Q: What does BEEF-vdW give for USi2 in I41/amd?
A: The formation energy from the elements is -0.34 eV per atom.
When USi2 (I41/amd) is measured, the formation enthalpy is -129.7 kJ/mol (tetragonal, 298 K).

Q: What does hybrid DFT (HSE06) give for the Hf3ZrC2N2(11-20) surface in R3m, rhombohedral (6.5 Å thick film) (remark: doubtful: it includes the strain energy of another functional's geometry)?
A: The γ_surf is 3.42 J/m2.

Q: What does vdW-DF-cx give for MnP-type ZrTe in Pnma?
A: The cell volume per atom is 24.4 Å³/atom.
Experimentally, it has a volume of 24.20 Å³/atom (293 K, diffraction).

Task: estimate the DFT (PBEsol) result for the LaAgZn2(110) surface in Fm-3m, cubic (4.8 Å thick film).
Answer: γ_surf 0.94 J/m2

Task: estimate the MACE-MPA-0 (machine-learned potential) result for the FeCoPtNi(11-20) surface in R3m, rhombohedral (6.5 Å thick film).
Answer: γ_surf 2.10 J/m2

Task: estimate the DFT (r2SCAN) result for S substituting for Sb (site 3 of 3) in Al8P2As3Sb3 in Cm, monoclinic (substituted fraction x = 1/6).
Answer: a-axis length 26.55 Å, length of lattice vector b 4.084 Å, unit-cell parameter c 7.094 Å, avg. dopant–NN distance (4 neighbors) 2.479 Å and ΔV_atom/V_atom -2.373 %

Task: estimate the DFT (r2SCAN) result for the neutral Mg vacancy (site 3 of 3) in Mg5Ag4Cu in P4/mmm, tetragonal (simulation box of 40 atoms).
Answer: mean outward NN displacement Δr around the defect -0.033 Å and maximum host-atom displacement 0.474 Å

Task: estimate the DFT (r2SCAN) result for AlB4P3As2 in R3m, rhombohedral.
Answer: a-axis length 3.394 Å and unit-cell parameter c 42.42 Å

Task: estimate the hybrid DFT (HSE06) result for the Ni6BSn2(111) surface in Fm-3m, cubic (4.3 Å thick film) (remark: doubtful).
Answer: work function φ 4.78 eV

Q: What does MS-PBEl give for Ca2AlGa7 in C222, orthorhombic (remark: doubtful: it includes the strain energy of another functional's geometry)?
A: The formation energy from the elements is -0.37 eV per atom.

Q: What does SevenNet-0 (machine-learned potential) give for a neutral Sb-on-Co antisite in Ti2FeCoSb2 in R3m, rhombohedral (24-atom simulation cell, with respect to the elemental phases)?
A: The ΔEf is 3.42 eV.

Q: What does r2SCAN+SOC give for Ti3Nb3Ta2C6 in Pm, monoclinic (remark: doubtful: it includes the strain energy of another functional's geometry)?
A: The enthalpy of mixing ΔH_mix from the Cmcm end members Ti3TaC3 and Nb3TaC3 is -15.72 meV/atom.